Zn2SnGeAs4 (I-4), (101) surface, ending in half a plane of Zn over As, from the bulk band edges; DFT (r2SCAN); ionization potential (IP): 5.0 eV
orthorhombic K<sub>2</sub>AgTaS<sub>4</sub>(011) (Fddd), K-terminated, with S beneath, from the bulk band edges; hybrid DFT (HSE06); ionization potential (IP): 4.9 eV
orthorhombic Gd<sub>4</sub>Mo<sub>4</sub>O<sub>11</sub>(110) (Pbam), terminated by 2 Mo, with Mo<sub>2</sub>O<sub>2</sub> beneath, from the bulk band edges; r2SCAN+U; ionization potential (IP): 4.6 eV
Tutton salt Tl<sub>2</sub>Zn(SO<sub>4</sub>)<sub>2</sub>·6H<sub>2</sub>O(001), terminated by H (out of OH<sub>2</sub>), with half a plane of H, OH (out of OH<sub>2</sub>), 2 O, H, Tl, O, SH, O, O, H, ZnO<sub>2</sub>, H, O, O, SH, O, Tl, H, 2 O, OH<sub>2</sub>, 2 H, OH<sub>2</sub> and 2 O beneath, from the bulk band edges; hybrid DFT (HSE06); ionization potential (IP): 7.4 eV
Ni2InSbO6 (R3), (11-20) surface, ending in O over O and O, from the bulk band edges; r2SCAN+U; ionization potential (IP): 7.7 eV
hexagonal La<sub>3</sub>WO<sub>6</sub>(BO<sub>3</sub>) (P6<sub>3</sub>), (11-20) face, La-terminated, with La and 2 O beneath, from the bulk band edges; hybrid DFT (HSE06); ionization potential (IP): 5.9 eV
Al1 La2 S6 Sc1 (P2₁/c, no. 14), (001) surface plane, half a plane of La₂S₂ termination above 2 S, ScAl, 2 S and La₂S₂, from the bulk band edges; hybrid DFT (HSE06); ionization potential (IP): 5.4 eV
tetragonal Zr<sub>3</sub>SnO<sub>8</sub>(001) (I-42m), terminated by 2 O, with 2 Zr beneath, from the bulk band edges; hybrid DFT (HSE06); ionization potential (IP): 8.8 eV
tetragonal EuCuTeF(102) (P4/nmm), CuF-terminated, with Te beneath, from the bulk band edges; DFT (r2SCAN); ionization potential (IP): 3.1 eV
hexagonal KNbS<sub>2</sub>(10-10) (P6<sub>3</sub>/mmc), S-terminated, with KNb beneath, from the bulk band edges; hybrid DFT (HSE06); ionization potential (IP): 3.3 eV
rhombohedral Ba<sub>3</sub>In(BO<sub>3</sub>)<sub>3</sub>(11-20) (R-3), terminated by half a plane of Ba<sub>2</sub>O<sub>2</sub>, with Ba beneath, from the bulk band edges; hybrid DFT (HSE06); ionization potential (IP): 4.6 eV
monoclinic C<sub>14</sub>H<sub>14</sub>MnN<sub>10</sub>(100) (P2<sub>1</sub>/c), N-terminated, with N, N (out of HN) and Mn beneath, from the bulk band edges; hybrid DFT (HSE06); ionization potential (IP): 6.9 eV
BaZn2P2 (I4/mmm), (101) surface, ending in P over Zn, from the bulk band edges; hybrid DFT (HSE06); ionization potential (IP): 4.8 eV; vs experiment: BaZn2P2 (I4/mmm): ionisation energy = 4.9 eV (powder, photoelectron yield spectroscopy)
BaSe3 (P-421m), (001) surface, ending in 2 Se over Se, from the bulk band edges; r2SCAN+rVV10; ionization potential (IP): 6.1 eV
orthorhombic Rb<sub>2</sub>CuBr<sub>3</sub>(100) (Pnma), Rb-terminated, with Br and Br beneath, from the bulk band edges; hybrid DFT (HSE06); ionization potential (IP): 4.7 eV
cubic Mg<sub>6</sub>ZrO<sub>8</sub>(100) (Fm-3m), Mg<sub>2</sub>ZrO<sub>4</sub>-terminated, with O beneath, from the bulk band edges; hybrid DFT (HSE06); ionization potential (IP): 6.0 eV